Calculated properties

PBEsol run on KRbO (P4/nmm, No. 129) finished: volume per atom = 23.5 Å3/atom
HSE06@PBE run on OsNa2O4 (P-62m, No. 189), (0001) plane strained biaxially by -3.6% finished: calculated bandgap energy = 1.69 eV
PBEsol run on zinc gallium selenide (Ama2, No. 40), (001) plane strained biaxially by -0.5% finished: calculated bandgap energy = 0.78 eV; vs experimental value: unstrained ZnGa2Se4 (phase not stated): band gap = 2.2 eV (298 K, approximate)
PBE run on AlTi4GeC2 (P-6m2, No. 187), (0001) plane strained biaxially by +2.4% finished: perpendicular strain ε⊥ along the (0001) normal = -1.171 %
PBEsol run on Hf2CN (R-3m, No. 166), (0001) plane strained biaxially by -1% finished: cell length a = 3.187 Å, c = 15.86 Å, calculated density = 13.68 g/cm^3, average nearest-neighbor distance ⟨dNN⟩ = 2.260 Å, shortest bond length from C to its first coordination sphere = 2.255 Å, maximum first-shell C–neighbour separation r_max = 2.255 Å
PET-OMat-S (machine-learned potential) run on ordered Sn0.2Si0.8C (R3m, No. 160), uniaxial [1-100] strain of -0.8% finished: total energy per atom referenced to zero strain = 0.894 meV/atom, uniaxial tensile stress (negative in compression) = -3.023 GPa
PBE run on α-magnesium metal, 4 GPa finished: calculated bandgap energy = 0.00 eV; vs experimental value: Mg (P63/mmc) at ambient pressure: band gap = 0 eV (a metal, no gap)
AM05 run on wurtzite AlN (P63mc), -0.8% biaxial strain in the (0001) plane finished: volume per atom = 10.4 Å3/atom; vs experimental value: unstrained AlN (P63mc): volume = 10.43 Å³/atom (diffraction)
revPBE run on BaAlSiH (P3m1) finished: CBM effective mass = 0.29 m_0
BLYP run on CsCl-type RuSi (Pm-3m), on the lattice of RuAl finished: avg. Fermi velocity vF = 8.545 10⁵ m/s, single-crystal elastic constant C11 = 337.6 GPa
MS2 run on SnGe2SiO8 (C2/m, No. 12), (001) plane strained biaxially by -0.5% finished: orientationally averaged effective hole mass (harmonic average) = 1.400 m_0
revPBE run on ordered Hf1.5Ti1.5C2 (P3m1, No. 156) (remark: doubtful: it includes the strain energy of another functional's geometry) finished: formation energy from the elements = -0.71 eV per atom
PET-OMAD-S (machine-learned potential) run on ordered Sn0.25Si0.75C (P3m1, No. 156) (remark: without LO-TO splitting) finished: ω_max(Γ) = 883 cm-1
PET-MAD-S 1.6 (machine-learned potential) run on GaAlBN3 (P3m1), at 1.5 GPa finished: volume per atom = 9.2 Å3/atom
SevenNet-l3i5+D3(BJ) (machine-learned potential) run on MgLi2Sb2O7 (I4/mmm, No. 139) finished: single-crystal elastic constant C44 = 52.85 GPa, VRH Poisson's ratio = 0.241, speed of sound (longitudinal, polycrystalline) = 6.537 km/s, vt (polycrystal) = 3.820 km/s, elastic Debye temperature θD = 559.3 K
PBEsol run on Al2Sc5N7 (C2/m, No. 12) finished: shortest bond length from N to its first coordination sphere = 2.109 Å, maximum first-shell N–neighbour separation r_max = 2.246 Å